[DFT (r2SCAN)] BiZrO4 (P-1): density = 7.59 g/cm³, energy above competing phases = 43 meV/atom, cohesive energy = 5.58 eV/atom
[DFT (r2SCAN)] MnFe14Co (R3m): largest atomic moment = 3.33 μB, magnetisation = 2.61 T, size of the spin polarisation at Fermi level = 64 %, lead of parallel spins over the best other order = 5 meV per magnetic atom
[DFT (r2SCAN)] ScTaO4 (I41md): volume = 11.9 Å³/atom
[HSE06 with spin-orbit coupling] Ca2Ge3O8 (C2/m): excess of the least direct gap over the band gap by HSE06 with spin-orbit coupling = 0.32 eV, narrowing of HSE06's band gap by spin-orbit coupling = 0.00 eV
[DFT-PBEsol] Zr3SiO (Cmcm): net magnetic moment = 0.00 μB/atom
[DFT (r2SCAN)] CdSiN2 (Pna21): hole mass in the heaviest direction = 2.47 mₑ, holes' distance to the next band at their edge = 0.00 eV, holes' least distance to the next band, among the states near their edge = 0.00 eV, distance from the holes' edge to the other spin's = 0.00 eV
[RPA, on RPBE's structures] (110)-oriented MgRh2Ge surface (Fm-3m): adsorption energy of CO in the RPA = -1.45 eV
[r2SCAN with the RPA's correction] SrCu2Al3 (P6/mmm): mean energy of a set of vacancies with the RPA's correction = 1.46 eV
[hybrid DFT (HSE06)] PrLuSe3 (Cmcm) (remark: 4f levels left out): theoretical least direct gap = 1.58 eV
[r2SCAN+rVV10] (100)-oriented Zr8ON2 surface (C2/m): surface energy = 2.10 J/m2
[r2SCAN+rVV10] GeIrSe (P21/c): formation energy = -0.45 eV/atom
[evGW0 from r2SCAN] MgGa2SiN4 (I-42m): least direct gap by evGW0 = 5.01 eV
[the study of doping limits (r2SCAN, against HSE06's band edges)] Ag2MgGeTe4 (I-4): p-type doping limit above the valence-band top = 0.14 eV, n-type doping limit below the conduction-band bottom = 0.44 eV, lower doping limit = 0.14 eV
[r2SCAN+rVV10] stannic selenide (Fdd2): volume = 34.1 Å³/atom; vs expt.: SnSe2 (P-3m1): volume = 25.74 Å³/atom (diffraction)
[r2SCAN+rVV10] CuCdAlS3 (Cm): volume = 20.2 Å³/atom
[r2SCAN+D4] tetradymite-type Hf2PTe2 (R-3m): net magnetic moment = 0.00 μB/atom